Benchmark for monazite-type PrPO4

Volume
- calculated, r2SCAN+rVV10: 12.35 Å³/atom
- calculated, r²SCAN: 12.52 Å³/atom
- lab: 12.30 Å³/atom (diffraction)

Formation energy
- calculated, r²SCAN: -3.246 eV/atom
- calculated, r2SCAN+rVV10: -3.315 eV/atom
- lab: -1983 kJ/mol, or -3.426 eV/atom (formation enthalpy, powder, 298 K, oxide melt solution calorimetry)

Highest zone-center phonon (calculated without LO-TO splitting)
- calculated, r²SCAN: 1095 cm⁻¹
- lab: 1094 cm⁻¹ (powder, 295 K, infrared absorption)